Calculated properties

NiPtAl2 in P4/mmm, tetragonal
functional: DFT (r2SCAN)
a-axis length: 4.057 Å
cell parameter along the c axis: 3.203 Å
density: 9.692 g/cm³
average nearest-neighbor distance: 2.585 Å
shortest Ni–neighbor distance in the first coordination shell: 2.585 Å
largest Ni–ligand distance in the first coordination shell: 3.203 Å

Mn3Pd4In in I4/mmm
functional: PET-OMat-S (machine-learned potential)
remark: not the ground state
enthalpy of formation: -0.31 eV/atom

Y2CuAgSe4 in Pm, monoclinic, +1.2% biaxial strain in the (001) plane
functional: hybrid DFT (HSE06)
calculated E_gap: 2.21 eV

Ti2MnPt2CuAl2 in P-4m2
functional: DFT-PBEsol
enthalpy of formation: -0.71 eV/atom

Sr8AuN4 in R-3m, rhombohedral, +1.2% shear strain between [11-20] and [0001]
functional: DFT (LDA)
electronic density of states near the Fermi level (within about 0.4 eV): 0.246 states/eV per atom
energy relative to the unstrained structure: 0.123 meV atom⁻¹
shearing stress: 0.127 GPa

Ga2AlAs3 in C222, orthorhombic
functional: DFT-PBEsol
transverse acoustic velocity vT in polycrystalline form: 2.966 km/s
Debye temperature from elastic constants: 345.8 K
hole conductivity effective mass (directional harmonic mean): 0.128 mₑ

VGaF3 in Pm-3m, +2% biaxial strain in the (001) plane
functional: DFT-PBEsol
calculated E_gap: 0.00 eV

Sr2NiH4 in I4/mmm, tetragonal
functional: DFT (r2SCAN)
electron effective mass: 0.31 mₑ

SbSe2 in C2/m, monoclinic, +1% biaxial strain in the (001) plane
functional: r2SCAN+rVV10
calculated min. direct gap: 0.966 eV

Al3B3Sb4As2 in P3m1, trigonal, -0.8% biaxial strain in the (0001) plane
functional: MN15-L
electronic density of states near the Fermi level (within about 0.4 eV): 0.098 states/eV per atom

AlB2-type HfB2 in P6/mmm
functional: DFT (LDA)
V/N: 9.5 Å³/atom
measured: volume 9.90 Å³/atom (diffraction)

Li4UO5 in I4/m, tetragonal, +2.25% biaxial strain in the (001) plane
functional: r2SCAN+rVV10+SOC
energy relative to the unstrained structure: 4.877 meV atom⁻¹
avg. in-plane stress (+ = tension): 3.320 GPa

Pb3ZrTi2O9 in P4/mmm, tetragonal, at 1.5 GPa
functional: SevenNet-l3i5 (machine-learned potential)
V/N: 13.3 Å³/atom

cubic antiperovskite Ca3SiO
functional: SCAN
enthalpy of formation: -1.65 eV/atom

Ba2CoAuN in P4/mmm, tetragonal, -0.5% biaxial strain in the (001) plane
functional: DFT (r2SCAN)
V/N: 23.2 Å³/atom

orthorhombic AgCNS in Pnnm, orthorhombic, +2% biaxial strain in the (001) plane
functional: PET-OMat-S (machine-learned potential)
V/N: 22.5 Å³/atom
measured: unstrained AgCNS (Pnnm): volume 20.16 Å³/atom (diffraction)